Calculations on a nanosheet of GeScSbSe4 (bilayer, one layer rotated by 180°, Se directly above Se) with PBE+D3(BJ) yield a unit-cell parameter a of 3.865 Å, an average distance from each atom to its closest neighbor of 2.673 Å, a distance between the outermost atomic planes of 23.29 Å and a distance between the centres of the two layers of 13.38 Å. Calculations on a nanosheet of WSTe (bilayer, 0° twist, S atop Te) with r2SCAN+D3(BJ) yield a unit-cell parameter a of 3.346 Å, an average distance from each atom to its closest neighbor of 2.522 Å, a distance between the outermost atomic planes of 10.60 Å and a distance between the centres of the two layers of 7.233 Å. With DFT (PBE), we obtain for wurtzite InSb (P63mc) a unit-cell parameter a of 4.680 Å, a length of lattice vector c of 7.700 Å, a volumetric mass density of 5.379 g/cc, an average distance from each atom to its closest neighbor of 2.871 Å and an average distance d_avg from Sb to the 4 nearest atoms of 2.873 Å. As measured, InSb (P63mc) has a = 4.571, c = 7.522 Å (nanostructure, X-ray diffraction). As measured, InSb (zincblende, F-43m) has a density of 5774 kg/m³ (300 K). With DFT (PBEsol), we obtain for ordered Sn0.5Si0.5O2 (Pmn2_1, orthorhombic) a unit-cell parameter a of 2.962 Å, a b-axis length of 9.103 Å, a length of lattice vector c of 4.424 Å, a volumetric mass density of 5.868 g/cc, an average distance from each atom to its closest neighbor of 1.859 Å and an average distance d_avg from Sn to the 6 nearest atoms of 2.037 Å. Calculations on a nanosheet of SbBiSeTe2 (parallel-stacked bilayer, Te on top of Te) with PBE+D3(BJ) yield a unit-cell parameter a of 4.213 Å, an average distance from each atom to its closest neighbor of 3.010 Å, a distance between the outermost atomic planes of 18.12 Å and a distance between the centres of the two layers of 10.93 Å. Calculations on Lu2PBi (R-3m) with DFT (PBEsol) yield a unit-cell parameter a of 4.010 Å, a length of lattice vector c of 20.77 Å, a volumetric mass density of 10.16 g/cc, an average distance from each atom to its closest neighbor of 2.823 Å and an average distance d_avg from Lu to the 6 nearest atoms of 2.898 Å. With r2SCAN+D3(BJ), we obtain for a nanosheet of TaS2 (tantalum sulfide) (bilayer, 0° twist, S atop Ta) a unit-cell parameter a of 3.367 Å, an average distance from each atom to its closest neighbor of 2.466 Å, a distance between the outermost atomic planes of 9.102 Å and a distance between the centres of the two layers of 6.063 Å. Calculations on a nanosheet of MoSe2 (molybdenum selenide) (bilayer, one layer rotated by 180°, Se directly above Se) with rev-vdW-DF2 yield a unit-cell parameter a of 3.299 Å, an average distance from each atom to its closest neighbor of 2.538 Å, a distance between the outermost atomic planes of 10.47 Å and a distance between the centres of the two layers of 7.112 Å. Calculations on a nanosheet of TiS2 (titanium sulfide) (bilayer, one layer rotated by 180°, S directly above S) with PBE+D3(BJ) yield a unit-cell parameter a of 3.366 Å, an average distance from each atom to its closest neighbor of 2.413 Å, a distance between the outermost atomic planes of 8.997 Å and a distance between the centres of the two layers of 6.127 Å. Calculations on ordered Sc0.5Ga0.5N (P4/mmm, tetragonal) with DFT (PBE) yield a unit-cell parameter a of 3.120 Å, a length of lattice vector c of 4.451 Å, a volumetric mass density of 5.467 g/cc, an average distance from each atom to its closest neighbor of 2.206 Å and an average distance d_avg from Ga to the 6 nearest atoms of 2.213 Å. With PBE+D3(BJ), we obtain for a sheet of InGaS2 (two layers, turned 180°, S over a hollow) a unit-cell parameter a of 3.724 Å, an average distance from each atom to its closest neighbor of 2.443 Å, a distance between the outermost atomic planes of 12.82 Å and a distance between the centres of the two layers of 7.880 Å. Calculations on NiPtGeSi (Pm, monoclinic) with DFT (PBEsol) yield a unit-cell parameter a of 5.422 Å, a b-axis length of 3.492 Å, a length of lattice vector c of 5.917 Å, a volumetric mass density of 10.51 g/cc, an average distance from each atom to its closest neighbor of 2.354 Å and a lattice parameter β (conventional cell) of 90.14 deg. With PBE+D3(BJ), we obtain for a nanosheet of ordered In0.5Ga0.5Te a unit-cell parameter a of 4.187 Å, an average distance from each atom to its closest neighbor of 2.697 Å and a distance between the outermost atomic planes of 5.336 Å. Calculations on CoNiSi4 (R-3m) with DFT (PBEsol) yield a unit-cell parameter a of 3.769 Å, a length of lattice vector c of 18.50 Å, a volumetric mass density of 5.034 g/cc, an average distance from each atom to its closest neighbor of 2.290 Å and an average distance d_avg from Si to the 4 nearest atoms of 2.310 Å. Calculations on NiMnSeTe (P3m1, trigonal) with DFT (PBE) yield a unit-cell parameter a of 3.894 Å, a length of lattice vector c of 5.739 Å, a volumetric mass density of 7.055 g/cc, an average distance from each atom to its closest neighbor of 2.624 Å and an average distance d_avg from Se to the 6 nearest atoms of 2.628 Å. With r2SCAN meta-GGA, we obtain for ordered LiTa0.5Nb0.5O3 (R3, rhombohedral) a unit-cell parameter a of 5.134 Å, a length of lattice vector c of 13.85 Å, a volumetric mass density of 6.048 g/cc, an average distance from each atom to its closest neighbor of 1.927 Å and an average distance d_avg from Li to the 6 nearest atoms of 2.146 Å.